First-principles data

orthorhombic MoWTa2S8 [Pmm2, no. 25], [100] axis strained by +2.4%, remaining dimensions unchanged | PBE+D3(BJ) | mean NN distance: 2.427 Å | shortest Ta–neighbor distance in the first coordination shell: 2.454 Å | longest Ta bond length in the first coordination shell: 2.463 Å
rutile titanium dioxide, [100], [001] shear strain component = +1.5% | mBJ (remark: doubtful) | effective mass of electrons: 0.85 m_0; vs experiment: unstrained TiO2 (anatase, I41/amd): electron mass 1 m_e (smallest effective mass, slightly oxygen-deficient)
rhombohedral Al3GaInN5 [R3m, no. 160], biaxially strained by -1% in the (0001) plane | MACE-MPA-0 (machine-learned potential) | strain energy: 2.903 meV per atom | mean in-plane stress (negative in compression): -3.991 GPa
hexagonal calcium hydride chloride (CaHCl) [P6_3/mmc, no. 194] | SCAN | formation enthalpy: -1.68 eV atom⁻¹; vs experiment: CaHCl (P4/nmm): formation enthalpy -504.2 kJ/mol (at 298 K)
PbFe2ZrO6 [R3], +2% uniaxial strain along [0001] | DFT-PBEsol | theoretical bandgap: 0.85 eV
trigonal ordered Ga0.5Al0.5P [P3m1, no. 156], under 2 GPa pressure | GFN1-xTB (tight binding) (remark: without LO-TO splitting) | maximum zone-center phonon frequency (no LO-TO splitting): 412 cm^-1
Rb2PbSnCl6 [P4/mmm] | PET-OMat-S+D3(BJ) (machine-learned potential) | mean atomic volume: 35.0 Å3/atom
trigonal yttrium scandate (YScO3) [P3m1, no. 156] | rVV10 | theoretical bandgap: 3.54 eV; vs experiment: YScO3 (amorphous): band gap 6.0 eV (film)
NbTiO4 [P4/mmm] | DFT-PBEsol | average DOS within approximately ±0.2 eV of the Fermi level: 0.617 states/eV per atom | spin polarization near EF: 91.58 % | maximum spin magnetic moment on a single atom: 0.376 Bohr magnetons
cubic perovskite calcium stannate [Pm-3m, no. 221] | DFT-PBE (remark: doubtful) | theoretical bandgap: 1.35 eV; vs experiment: CaSnO3 (Pnma): band gap 4.4 eV (powder, diffuse reflectance)
trigonal ordered VS0.5Se1.5 [P3m1, no. 156] | DFT (LDA) (remark: doubtful) | mean atomic volume: 18.1 Å3/atom
trigonal ordered Mg0.5Zn0.5O [P3m1, no. 156], P3m1 site ordering, fraction of unlike pairs = 50% | rigid-ion Morse (force field) | E − E(P3m1 order, 33% unlike pairs): -0.156 meV per atom